Calculated properties

DFT (PBEsol) predicts that Ti (Im-3m) has a crystallographic density Dx of 4.807 g/cm3, an average nearest-neighbor distance ⟨dNN⟩ of 2.780 Å, a unit-cell parameter a of 3.210 Å and a minimum Ti–neighbor distance d_min of 2.780 Å. In experiments on Ti (Im-3m), the density is 4.35 g/cm³ (β (bcc)) and a = 3.3 Å (bcc, high-temperature phase, above 885 C).
DFT (PBE) gives AuPdSn₈ (C222, orthorhombic) (+0.75% biaxial strain in the (001) plane) (remark: doubtful) an electronic density of states near the Fermi level (within about 0.2 eV) of 0.430 states/eV per atom.
DFT (PBEsol) gives Cd₃MgSe₇Zn₃ (R3m, rhombohedral) a theoretical band gap of 0.76 eV.
PET-OMat-S (machine-learned potential) gives Ruddlesden-Popper MoO₄Sr₂ (+6.75% shear strain between [001] and [100]) an energy difference ΔE with respect to the unstrained lattice of 11.75 meV atom⁻¹ and a shearing stress of 3.662 GPa.
r2SCAN meta-GGA predicts that AlH2F (P4/mmm) (on the lattice of GaH2F) (remark: doubtful: two programs disagree under PBEsol) has a minimum optical phonon frequency ω_min at the Γ point (imaginary modes negative) of -51.56 cm^-1.
DFT-LDA predicts that Al₇Co₂Ni₅ (P2/m, monoclinic) has a shortest center-to-vertex distance in the Al coordination polyhedron of 2.429 Å and a maximum first-shell Al–neighbour separation r_max of 2.870 Å.
DFT (PBEsol) gives Pb5Se3Te2 (C2/m) (-2.4% biaxial strain in the (0001) plane, other dimensions held) an energy difference ΔE with respect to the unstrained lattice of 12.80 meV atom⁻¹ and a half-trace of the in-plane stress tensor (compression negative) of -2.950 GPa.
PET-OMat-S+D3(BJ) (machine-learned potential) gives IrCuF8 (Imm2) (-0.75% uniaxial strain along [100]) a cell volume per atom of 13.4 Å3/atom.
MACE-MPA-0 (machine-learned potential) gives B₂InN₂P (P3m1, trigonal) a heat of formation of -0.10 eV per atom.
DFT (PBEsol) predicts that InPO₄ (indium phosphate) (P3₁21, trigonal) has a minimum optical phonon frequency ω_min at the Γ point (imaginary modes negative) of 27.18 cm^-1, an average high-frequency dielectric constant of 2.977, a static refractive index n(0) averaged over directions of 1.725 and a double refraction (ne − no) of 0.023. Experimentally, InPO4 (orthorhombic, Cmcm) has a refractive index of 1.618 (middle principal value).
DFT (PBE) gives O₆Sr₂TiZr (I4/m, tetragonal) a total energy with respect to the Pmm2 structure of -21.70 meV atom⁻¹.
vdW-DF-C09 predicts that L21 Au₂InLu has an electronic density of states near the Fermi level (within about 0.2 eV) of 0.397 states/eV per atom and a ⟨vF⟩ of 9.012 10⁵ m/s.
r2SCAN meta-GGA predicts that Mn₂Ti (P6₃/mmc, hexagonal) (+1.2% biaxial strain in the (0001) plane) has a cell volume per atom of 15.8 Å3/atom. Experiment gives unstrained Mn2Ti (P63/mmc) a volume of 13.38 Å³/atom (diffraction).
vdW-DF-cx predicts that B2 RuTa (Pm-3m, cubic) has a cell volume per atom of 15.6 Å3/atom. In experiments on it, the volume is 16.19 Å³/atom (diffraction).
PET-MAD-S 1.6 (machine-learned potential) predicts that Li2AgHF2 (P-3m1) has a heat of formation of -1.59 eV per atom.
rev-vdW-DF2 gives WMoS4 (P-3m1) a heat of formation of -1.00 eV per atom.
DFT (PBE) predicts that La3Y3TaNbSe14 (P1) (remark: doubtful) has a CBM effective mass of 1.22 m_e.
DFT-LDA gives Cl₄CrFe (Cm, monoclinic) (-2.4% biaxial strain in the (001) plane) a cell volume per atom of 18.5 Å3/atom.
PBE0@PBE predicts that SnGeN2 (Ima2) (-2.25% biaxial strain in the (001) plane, other dimensions held) has a theoretical band gap of 1.64 eV.
DFT (PBE) predicts that IrNiSi4 (C2/m) has a crystallographic density Dx of 6.949 g/cm3, an average nearest-neighbor distance ⟨dNN⟩ of 2.374 Å, a unit-cell parameter a of 13.05 Å, a cell parameter along the b axis of 3.936 Å, a lattice constant c of 6.856 Å and a lattice angle β of the conventional cell of 99.69 degrees.
LDA+U predicts that FeTaO₄ (iron(III) tantalate) (P2₁/c, monoclinic) (remark: not the ground state) has a max. atomic spin moment ms of 4.146 μ_B. In experiments on FeTaO4 (P42/mnm), the ordered moment is 2.96 μB (for Fe, 77 K).
PET-OMat-S (machine-learned potential) gives spinel cadmium chromium sulfide (Fd-3m, cubic) (+1.5% biaxial strain in the (001) plane) a cell volume per atom of 19.8 Å3/atom. When unstrained CdCr2S4 (Fd-3m) is measured, the volume is 19.05 Å³/atom (diffraction).
r2SCAN meta-GGA predicts that CrN₂V (P6₃/mmc, hexagonal) (remark: doubtful) has an electronic density of states near the Fermi level (within about 0.2 eV) of 0.401 states/eV per atom.
PET-OMat-S (machine-learned potential) predicts that C₂TaV (P-6m2, hexagonal) (-1% uniaxial strain along [0001]) has a cell volume per atom of 10.1 Å3/atom.